Calculated properties

wurtzite indium phosphide (space group P6_3mc)
functional: PBEsol
mass density: 4.770 g/cm^3
average nearest-neighbor distance: 2.543 angstrom
lattice parameter along the a axis: 4.149 angstrom
c: 6.810 angstrom
P-site bond length averaged over the 4 nearest neighbours: 2.545 angstrom
experiment: InP (P63mc): a = 4.142, c = 6.801 Å (nanostructure, X-ray diffraction); InP (zincblende, F-43m): density = 4.78 g/cm³